Calculated properties

InTe (Fm-3m), (001) surface, 12.6 Å film | revPBE | density of states within about 0.2 eV of the Fermi energy 0.440 states/eV per atom
Co (001) surface (#227), 4.3 Å thick film | PBE | magnetic moment per atom 1.83 μB/atom
MoNb, film, in (010) orientation,, ~9 Å thick ({110} of the parent cubic lattice), outermost Mo replaced by Re | PBE | mean nearest-neighbour (NN) spacing 2.710 Å | thickness between the outermost atoms 6.957 Å | separation between a replacement atom and the closest atom in the rest of the thin film 2.633 Å
alpha-Ga2O3 (R-3c), (0001) surface, 9.1 Å film | rSCAN (remark: doubtful: it includes the strain energy of another functional's geometry) | E_surf 1.37 J/m^2
MoS2Se2W (#8), 2D form, 2-layer stack | GLLB-SC | electron effective mass m* 0.45 m_0
LiO (#189), neutral interstitial lithium, 36-atom host supercell | r²SCAN0 (remark: doubtful) | computed widest band gap in the vicinity of the Fermi level 1.841 eV; vs measured: undoped LiO (P63/mmc): optical gap 3.0 eV (powder, 295 K, UV/Vis diffuse reflectance)
GaAlPSb (Cm), under -1.5% of biaxial strain in the (10-10) plane (on the ordered crystal's own axes) | PBEsol | lattice constant a 7.151 Å | lattice parameter b 4.026 Å | c lattice constant 7.044 Å
α-Cl3Ti, 2D form, layer number N = 1 | PBE+D3(BJ) | workfunction 5.20 eV
Bi4SeTe5, 2D form | PBEsol | conduction band minimum below the vacuum level 4.56 eV
Mg2O5Zn3 (#44), nitrogen at the oxygen position (site 3 of 3), dopant: N, 20% | r²SCAN | net spin magnetisation per cell 1 Bohr magnetons
RuNiGeSi (P21) | SevenNet-l3i5 (machine-learned potential) (remark: without LO-TO splitting) | maximum zone-center phonon frequency (no LO-TO splitting) 355 cm^-1
C2Ge3Si3Sn2 (#160) | PBEsol | computed band gap 0.00 eV
BrCl2Li3 (#12), tellurium at the bromine position, on 1 of 5 sublattice sites | optB88-vdW | computed widest band gap in the vicinity of the Fermi level 3.787 eV | computed energy gap between occupied and unoccupied states 0.543 eV
HfO8TaW2 (#2) | LAK (remark: doubtful: it includes the strain energy of another functional's geometry) | E_form -2.61 eV per atom
PtBi2 (I4/mmm), (100) surface, 5.1 Å film | PBE | workfunction 4.03 eV
GaSb (110) surface (#123), 11.6 Å thick film | WC | density of states within about 0.2 eV of the Fermi energy 0.457 states/eV per atom
NbSe4W (#187), chlorine at the selenium position (next to 3 W), dopant: Cl, 25% | PBE+D3(BJ) | lattice constant a 3.315 Å | c lattice constant 12.57 Å | ⟨d⟩ from the doped site to its 3 NNs 2.571 Å | change in cell volume per atom -2.643 %
C3HfNbTa (#156), neutral tantalum-on-hafnium antisite, pure-element reservoirs, 24-atom supercell | rev-vdW-DF2 (remark: doubtful: it includes the strain energy of another functional's geometry) | energy of formation 0.89 eV
YTh (P4/mmm) | optB88-vdW (remark: doubtful) | alloy formation energy referenced to the Fm-3m phases of thorium and yttrium 14.99 meV per atom
ClHNa2, film, in (11-20) orientation,, around 7 Å thick, {110} surface in the parent cubic setting | HSEsol | computed Eg^dir 4.273 eV
Cu2Ge2Sr (100) surface (#139), 4.2 Å thick film | PBEsol | workfunction 3.60 eV
CSi2 (11-20) surface (#156), 8.0 Å thick film | PBEsol | density of states within about 0.2 eV of the Fermi energy 0.197 states/eV per atom
Pb2GeSi3C3Sn3 (Cm) | MS2 (remark: doubtful) | density of states within about 0.4 eV of the Fermi energy 0.224 states/eV per atom
Au5CuSn6 (10-10) surface (#164), 11.2 Å thick film | PBE+D3(BJ) (remark: doubtful: it includes the strain energy of another functional's geometry) | E_surf 1.03 J/m^2